NaBa<sub>4</sub>Be<sub>2</sub>Zr<sub>2</sub>B<sub>6</sub>O<sub>18</sub>ICl<sub>2</sub> in P4<sub>2</sub>nm was studied in r2SCAN meta-GGA (remark: without LO-TO splitting), where its highest zone-center phonon frequency equals 1393 cm-1.
Within HSE06 hybrid DFT, Sc(OCN)(OH)<sub>2</sub> in Ima2 (remark: without LO-TO splitting) is found to have a highest zone-center phonon frequency of 3896 cm-1.
ZnBe2N2 in R-3m was studied in r2SCAN meta-GGA (remark: without LO-TO splitting), where its highest zone-center phonon frequency equals 856 cm-1.
Within r2SCAN meta-GGA, La<sub>2</sub>Ti<sub>2</sub>O<sub>5</sub>S<sub>2</sub> in I4/mmm (remark: without LO-TO splitting) is found to have a highest zone-center phonon frequency of 886 cm-1.
Within r²SCANh, scheelite-type CsReO<sub>4</sub> (remark: without LO-TO splitting) is found to have a highest zone-center phonon frequency of 1021 cm-1.
Within HSE06 hybrid DFT, GeSb<sub>4</sub>SiO<sub>7</sub>(BO<sub>3</sub>)<sub>2</sub> in P1 (remark: without LO-TO splitting) is found to have a highest zone-center phonon frequency of 1376 cm-1.
Within HSE06 hybrid DFT, CaCuTiNbO6 in R3 (remark: without LO-TO splitting) is found to have a highest zone-center phonon frequency of 870 cm-1.
delafossite CuScO<sub>2</sub> in R-3m was studied in r²SCANh (remark: without LO-TO splitting), where its highest zone-center phonon frequency equals 710 cm-1.
Within r²SCAN+U, NbVO<sub>5</sub> in Pnma (remark: without LO-TO splitting) is found to have a highest zone-center phonon frequency of 1005 cm-1.
Within r2SCAN meta-GGA, MgCN<sub>2</sub> in R-3m (remark: without LO-TO splitting) is found to have a highest zone-center phonon frequency of 2140 cm-1.
ZnTiMoO6 in R3 was studied in r²SCANh (remark: without LO-TO splitting), where its highest zone-center phonon frequency equals 874 cm-1.
HoGeF<sub>7</sub> in P2<sub>1</sub>/c was studied in r²SCAN0 (remark: without LO-TO splitting), where its highest zone-center phonon frequency equals 724 cm-1.
Within HSE06 hybrid DFT, Mg3Be2N3F in P21/m (remark: without LO-TO splitting) is found to have a highest zone-center phonon frequency of 951 cm-1.
FeAl(BO3)2 in R-3 was studied in r²SCAN+U (remark: without LO-TO splitting), where its highest zone-center phonon frequency equals 1249 cm-1.
LuCdF<sub>5</sub> in P2<sub>1</sub>/c was studied in PBE0 (remark: without LO-TO splitting), where its highest zone-center phonon frequency equals 488 cm-1.
Within r2SCAN meta-GGA, SrZnO<sub>2</sub> in Cmcm (remark: without LO-TO splitting) is found to have a highest zone-center phonon frequency of 657 cm-1.
Within PBEsol+U, columbite-type MnV<sub>2</sub>O<sub>6</sub> (remark: without LO-TO splitting) is found to have a highest zone-center phonon frequency of 868 cm-1.
Ba8Sr2Mg2Ga2OsTa2W3O30 in Immm was studied in r²SCAN+U (remark: without LO-TO splitting), where its highest zone-center phonon frequency equals 821 cm-1.
KHI<sub>2</sub> in Pmn2<sub>1</sub> was studied in r²SCANh (remark: without LO-TO splitting), where its highest zone-center phonon frequency equals 1436 cm-1.
Within r²SCANh, SiC2 in P43212 (remark: without LO-TO splitting) is found to have a highest zone-center phonon frequency of 962 cm-1.
Within HSEsol, ReOsGaAl<sub>2</sub>Si in C2 (remark: without LO-TO splitting) is found to have a highest zone-center phonon frequency of 466 cm-1.
BaRe<sub>2</sub>O<sub>8</sub> in P-3 was studied in r2SCAN meta-GGA (remark: without LO-TO splitting), where its highest zone-center phonon frequency equals 1017 cm-1.
rhombohedral perovskite KNbO<sub>3</sub> was studied in r2SCAN meta-GGA (remark: without LO-TO splitting), where its highest zone-center phonon frequency equals 591 cm-1. Measurements on it find a highest zone-centre phonon of 600 cm⁻¹ (A1(TO) frequency).
pyrochlore Sc<sub>2</sub>Si<sub>2</sub>O<sub>7</sub> was studied in r²SCAN0 (remark: without LO-TO splitting), where its highest zone-center phonon frequency equals 912 cm-1.
Within r2SCAN meta-GGA, BiMgAlS4 in P4/nnc (remark: without LO-TO splitting) is found to have a highest zone-center phonon frequency of 474 cm-1.
beta-V<sub>2</sub>O<sub>5</sub> was studied in r²SCAN+rVV10 (remark: without LO-TO splitting), where its highest zone-center phonon frequency equals 1100 cm-1. Measurements on V2O5 (P21/m) find a highest zone-centre phonon of 1017 cm⁻¹ (powder, Raman spectroscopy).
Within r²SCANh, CaGe<sub>2</sub>O<sub>5</sub> in Pbam (remark: without LO-TO splitting) is found to have a highest zone-center phonon frequency of 811 cm-1.
Within HSE06 hybrid DFT, β-Al<sub>2</sub>TiO<sub>5</sub> (remark: without LO-TO splitting) is found to have a highest zone-center phonon frequency of 907 cm-1.
InSi<sub>2</sub>P in Pmn2<sub>1</sub> was studied in r²SCAN+rVV10 (remark: without LO-TO splitting), where its highest zone-center phonon frequency equals 497 cm-1.
Within r²SCANh, MgGa(CN<sub>2</sub>)<sub>2</sub>(OH) in Cc (remark: without LO-TO splitting) is found to have a highest zone-center phonon frequency of 3780 cm-1.
Within r²SCAN+U, GdTiMoO<sub>6</sub> in Pmc2<sub>1</sub> (remark: without LO-TO splitting) is found to have a highest zone-center phonon frequency of 868 cm-1.
AuBSe<sub>2</sub> in Pna2<sub>1</sub> was studied in HSE06 hybrid DFT (remark: without LO-TO splitting), where its highest zone-center phonon frequency equals 621 cm-1.